{"compound": "GeSi2(100) surface", "space_group": "C2/m", "system": "H-capped slab of thickness 17.5 Å", "method": "DFT (LDA)", "ionization potential [eV]": 4.63}
{"compound": "MoReSe4", "space_group": "Pmma", "system": "2D slab, 1L", "method": "PBE+D3(BJ)", "mean distance to the nearest neighbour [Å]": 2.515, "height between the outermost atoms [Å]": 3.608, "lattice constant a [Å]": 3.203, "lattice constant b [Å]": 5.708}
{"compound": "Sb2Se3", "space_group": "Pnma", "system": "2D slab, N = 2 layers", "method": "HSE06@PBE", "ionization potential [eV]": 5.24, "experiment": "Sb2Se3 (orthorhombic, Pbnm setting, Pnma): ionisation energy 5.13 eV ((100) face, XPS valence band edge and secondary electron cut-off)"}
{"compound": "alpha-PbO", "space_group": "P4/nmm", "system": "2D slab, 1L", "method": "RPBE", "electron affinity [eV]": 1.87}
{"compound": "Nb5Sb4(001) surface", "space_group": "I4/m", "system": "film 5.4 angstroms in thickness", "method": "DFT (PBEsol)", "density of states within about 0.2 eV of the Fermi level [states/eV per atom]": 0.782}
{"compound": "KSn2Cl5", "space_group": "Fmmm", "method": "DFT (PBE)", "calculated widest gap near the Fermi level [eV]": 3.002, "calculated gap between filled and empty levels [eV]": 3.002}
{"compound": "Cu4Zn(110) surface", "space_group": "I4/m", "system": "film 8.2 angstroms in thickness", "method": "PET-OMat-S (machine-learned potential)", "surface energy [J/m²]": 1.69}
{"compound": "In2GaAlO6(11-20) surface", "space_group": "R-3", "system": "film 7.9 angstroms in thickness", "method": "DFT (PBEsol)", "electron affinity [eV]": 5.15}
{"compound": "NaBiS2(11-20) surface", "space_group": "R-3m", "system": "film 4.1 angstroms in thickness", "method": "revPBE+D3(BJ)", "ionization potential [eV]": 4.77}
{"compound": "CdI2-type HfSe2", "system": "2D slab, 1L", "method": "r2SCAN+D3(BJ)", "ionization potential [eV]": 5.90}
{"compound": "InAl2P3", "space_group": "P3m1", "method": "GFN1-xTB (tight binding)", "elastic constant C44 [GPa]": 27.09}
{"compound": "Li2AuP", "space_group": "P63/mmc", "system": "Mg substituting for Au, 12.5% Mg", "method": "DFT (PBE)", "lattice constant a [Å]": 4.309, "lattice constant c [Å]": 7.764, "mean distance from the doped site to its 3 nearest neighbours [Å]": 2.574, "change in volume per atom [%]": 0.357}
{"compound": "MgZnO2", "space_group": "R3m", "method": "DFT (r2SCAN)", "calculated widest gap near the Fermi level [eV]": 1.984, "calculated gap between filled and empty levels [eV]": 1.984, "experiment": "Mg0.5Zn0.5O (alloy): band gap 4.5 eV (film)"}
{"compound": "3R-MoS2", "space_group": "R3m", "method": "rev-vdW-DF2", "remark": "doubtful: it includes the strain energy of another functional's geometry", "energy of formation [eV per atom]": -1.04, "experiment": "MoS2 (P63/mmc): formation enthalpy -65.8 kcal/mol (298 K)"}
{"compound": "PbSO3", "space_group": "P2_1/m", "method": "DFT (PBEsol)", "calculated smallest direct gap [eV]": 3.241}
{"compound": "InAl5As6", "space_group": "P1", "system": "neutral As vacancy (site 2 of 6), 24-atom cell, from the pure elements", "method": "DFT (PBEsol)", "defect formation energy [eV]": 2.53}
{"compound": "PdTaNbS6", "space_group": "Cm", "system": "neutral S vacancy (site 1 of 6), 27 atoms per supercell", "method": "DFT (PBE)", "density of states within about 0.4 eV of the Fermi level [states/eV per atom]": 0.268}
{"compound": "YSc2InN4", "space_group": "P2/m", "system": "neutral In vacancy, 32 atoms per supercell", "method": "DFT (r2SCAN)", "remark": "doubtful: the moment doesn't fit the electron count, so bands are partly filled on this k-mesh", "net spin moment of the cell [μB]": 2.757, "largest spin moment on one atom [μB]": 0.251}
{"compound": "NiPt", "space_group": "P-6m2", "system": "(11-20) surface, 8.2 Å film", "method": "DFT (PBE)", "work function [eV]": 5.02}
{"compound": "rhombohedral Bi2Te3", "space_group": "R-3m", "system": "2D slab, 1L", "method": "r2SCAN+D4", "mean electron mass [electron masses]": 0.11}
{"compound": "TaMoAs2I2", "space_group": "Cm", "system": "2D slab, N = 2 layers", "method": "PBE+D3(BJ)", "cleavage energy [J/m²]": 0.93}
{"compound": "In3GaSe3S", "space_group": "Cm", "method": "PBE+D3(BJ)", "mean electron mass [electron masses]": 0.10}
{"compound": "TiGeO4", "space_group": "Cmmm", "method": "r2SCAN+rVV10", "calculated band gap [eV]": 1.71}
{"compound": "Sr2TiSnO6", "space_group": "I4/m", "system": "neutral O vacancy (4-fold site), 30 atoms per supercell", "method": "HSE03", "calculated widest gap near the Fermi level [eV]": 2.475, "calculated gap between filled and empty levels [eV]": 2.475}
{"compound": "RhCuAl4", "space_group": "I422", "method": "DFT (LDA)", "volume [Å³ per atom]": 14.6}
{"compound": "HfSnGe4Si2O16", "space_group": "C2/m", "method": "MACE-MPA-0 (machine-learned potential)", "transverse speed of sound in a polycrystal [km/s]": 4.502, "elastic Debye temperature [K]": 691.8}
{"compound": "Ti2NbMoN4", "space_group": "P-3m1", "system": "Mo-site W, 1 out of 4", "method": "DFT (PBEsol)", "density of states within about 0.4 eV of the Fermi level [states/eV per atom]": 0.566}
{"compound": "InGa3Se4", "space_group": "P3m1", "system": "neutral Se vacancy (site 2 of 4), 32-atom cell", "method": "DFT (LDA)", "calculated widest gap near the Fermi level [eV]": 0.336, "calculated gap between filled and empty levels [eV]": 0.250}
{"compound": "WMoSe4", "space_group": "C2/m", "system": "2D slab, 1L", "method": "PET-OMAD-S+D3(BJ) (machine-learned potential)", "energy of formation [eV per atom]": -0.47}
{"compound": "Cs2SnI4Cl2", "space_group": "I4/mmm", "method": "DFT (PBE)", "energy of formation [eV per atom]": -1.20}
{"compound": "HfZrTi2O8", "space_group": "Pmm2", "system": "P substituting for O (site 4 of 8), 1 in 16", "method": "DFT (r2SCAN)", "net spin moment of the cell [μB]": 1, "largest spin moment on one atom [μB]": 0.469}
{"compound": "vulcanite CuTe", "space_group": "Pmmn", "system": "sheet, 1 layer", "method": "DFT (LDA)", "cleavage energy [J/m²]": 0.21}